DFT results

- Co₃NiGeSi₃ (space group R3, #146): PET-OMat-S (machine-learned potential) Voigt–Reuss–Hill shear modulus 89.70 GPa, E_VRH 232.6 GPa, elastic stiffness constant C11 320.0 GPa, elastic stiffness constant C12 128.7 GPa, elastic stiffness constant C13 126.5 GPa, elastic stiffness constant C33 311.0 GPa
- K₂PtCl₆ (space group Fm-3m, #225), cell parameters taken from K₂PtBr₆: DFT-PBE avg. NN distance r_NN 2.663 angstrom, avg. 1NN shell distance (Cl site) 2.353 angstrom
- K₂HgBiF₆ (space group Fm-3m, #225): DFT-PBEsol ΔE_f -2.16 eV/atom
- PtAu₃Bi₂Sn₂ (space group P3m1, #156), at 1 GPa: DFT-PBE atomic volume 24.3 A^3/atom
- FeTeO₃F (space group P2₁/c, #14): PBE+U cell parameter a 5.154 angstrom, b-axis length 5.200 angstrom, unit-cell edge length c 12.89 angstrom, interaxial angle β in the conventional cell 105.6 degrees; vs measured: a = 5.067, b = 5.055 Å (single crystal, single-crystal X-ray diffraction, on the paper's own axes)
- ordered Sc₀.₅In₀.₅N (space group R-3m, #166), +1% equibiaxial strain in (0001): LAK computed smallest direct gap 2.962 eV
- YSc₄InN₆ (space group Cm, #8): DFT-PBEsol (remark: doubtful) ε_s 56.5
- ordered W₀.₅Mo₀.₅S₁.₇₅Se₀.₂₅ (space group Pm, #6), -1% strain applied along the [010] axis: PBE+D3(BJ) atomic volume 17.5 A^3/atom
- ordered HfSnTe₀.₅S₁.₅Se₂, sheet, under an in-plane biaxial strain of -2%: DFT-PBEsol WF 5.78 eV
- shandite-type Pd₃Pb₂S₂, -2% strain applied along the [11-20] axis: DFT-PBEsol total energy per atom referenced to zero strain 1.491 meV atom⁻¹, tension-positive uniaxial stress -1.224 GPa
- ZrMo₂O₈ (space group P-3m1, #164): DFT-r2SCAN (remark: doubtful: it includes the strain energy of another functional's geometry) ΔE_f -2.58 eV/atom
- TaMoCo₆ (space group P4/mmm, #123): MACE-MPA-0 (machine-learned potential) ΔE_f -0.12 eV/atom
- CdGa₂SnO₆ (space group P-6m2, #187): DFT (LDA) ΔE_f -1.51 eV/atom
- AlVC₂ (space group P3m1, #156), +2% equibiaxial strain in (0001): DFT-PBEsol cell parameter a 3.465 angstrom, unit-cell edge length c 8.273 angstrom, density ρ 3.935 g/cc, avg. NN distance r_NN 1.995 angstrom, min. V–1NN distance 1.967 angstrom, longest V–X distance (X = first-shell neighbor) 2.028 angstrom
- Cs₂SnBr₃I₃ (space group R3m, #160): HSE06@PBE computed E_gap 1.43 eV; vs measured: Cs2SnBr3I3 (cubic, Fm-3m): band gap = 1.43 eV
- Nb₅N₆ (space group P6₃/mcm, #193): DFT-PBEsol atomic volume 10.9 A^3/atom; vs measured: volume = 11.02 Å³/atom (diffraction)
- ordered HgSe₀.₂Te₀.₈ (space group R3m, #160): DFT (LDA) atomic volume 31.5 A^3/atom
- tetragonal WO₃ (space group P4/nmm, #129): DFT (LDA) ΔE_f -2.53 eV/atom; vs measured: WO3 (P21/c): formation enthalpy = -842.9 kJ/mol
- MgSc₂C₂ (space group P-6m2, #187), +1% equibiaxial strain in (0001): DFT (LDA) (remark: doubtful; without LO-TO splitting) highest optical phonon frequency at Γ 608 1/cm
- α-SrMnO₃ (space group P6₃/mmc, #194), +1.6% strain applied along the [1-100] axis: CHGNet 0.3.0 (machine-learned potential) (remark: not the ground state) atomic volume 12.4 A^3/atom; vs measured: unstrained SrMnO3 (P63/mmc): volume = 11.64 Å³/atom (diffraction)
- Rb₂MnSe₂ (space group Ibam, #72): DFT-PBE longest Rb–X distance (X = first-shell neighbor) 4.153 angstrom
- GaSe, sheet, under an in-plane biaxial strain of +1%: DFT-HSE06 computed E_gap 2.84 eV
- VSiC₂ (space group P3m1, #156), cell parameters taken from TaSiC₂: DFT-PBE density of electronic states g(E) within roughly 0.4 eV on either side of the Fermi level 0.567 states/eV per atom, near-E_F spin polarization 17.26 %, largest single-site spin moment (m_max) 0.540 μ_B
- CsCu₂I₃ (space group Cmcm, #63): revTPSS hole effective mass m_h* harmonically averaged over directions 1.272 m_0